Simulation summary

formula	space group	case	experiment	method	remark	result
Ca4N2ClI	#166	+2.4% (11-20) biaxial strain	-	r2SCAN meta-GGA	-	volume 21.6 Å3/atom
fcc platinum	-	-	-	AM05	-	density of states within about 0.4 eV of the Fermi energy 1.516 states/eV per atom
Cs2KCoH6	Fm-3m	-	-	DFT (PBEsol)	-	theoretical band gap Eg 1.58 eV
LuLiC2O6	#148	-	-	HSE06 hybrid DFT	-	theoretical band gap Eg 6.57 eV
HfNb3CN2	Imm2	-	-	HSE06 hybrid DFT	doubtful: it includes the strain energy of another functional's geometry	formation enthalpy -1.07 eV atom⁻¹
InGa4Sb5	I-4	-	-	HSE06 hybrid DFT	-	theoretical band gap Eg 0.63 eV
HfZrNi4Al2	P-6m2	-	-	HSE06 hybrid DFT	without LO-TO splitting	maximum zone-center phonon frequency (no LO-TO splitting) 359 cm⁻¹
Zn3MgNa2Rb2As4	#42	pressurized to 3 GPa	-	HSE06 hybrid DFT	-	maximum distance from Na to its first-shell neighbors 3.186 Å; volumetric strain -9.583 %
CaNaP	#189	-	-	PET-MAD-S 1.6+D3(BJ) (machine-learned potential)	-	Voigt–Reuss–Hill shear modulus 37.48 GPa; Hill Young's modulus EH 89.51 GPa; single-crystal elastic constant C11 91.09 GPa; single-crystal elastic constant C12 24.29 GPa; single-crystal elastic constant C13 24.82 GPa; single-crystal elastic constant C33 110.7 GPa
quaternary Heusler AlNiCoMn	-	-	AlNiCoMn (alloy, Pm-3m): saturation moment per atom 1.175 μB (5 K, magnetisation isotherm to 50 kOe)	HISS	-	total magnetic moment per atom 1.35 Bohr magnetons per atom
WLu6S12	#148	-	-	DFT (PBEsol)	without LO-TO splitting	maximum zone-center phonon frequency (no LO-TO splitting) 414 cm⁻¹
Fr2AsCl5	#107	-0.75% (001) biaxial strain	-	r2SCAN meta-GGA	-	strain energy Es 0.176 meV atom⁻¹; average in-plane stress (tensile positive) -0.102 GPa
InTi	#51	-	-	MN15-L	doubtful: the average over energy may be far from the value at the Fermi level itself, and can even change the other way	density of states within about 0.2 eV of the Fermi energy 0.966 states/eV per atom
AlGa4P5	#119	-	-	PET-OMAD-S (machine-learned potential)	-	single-crystal elastic constant C44 57.50 GPa; Poisson's ratio from the Hill-averaged bulk and shear moduli 0.265; empirically predicted hardness HV 6.663 GPa; vL (polycrystal) 6.032 km/s; S-wave velocity of the polycrystalline material 3.412 km/s; θD^el 414.9 K
In3AgSb2Te2	#115	-	-	r2SCAN meta-GGA	-	wavenumber of the lowest-lying optical phonon at the Brillouin zone centre (negative if imaginary) 28.77 cm⁻¹
Sr2LiNSe	#123	-	-	LMBJ	-	conduction-band effective mass 0.43 m_e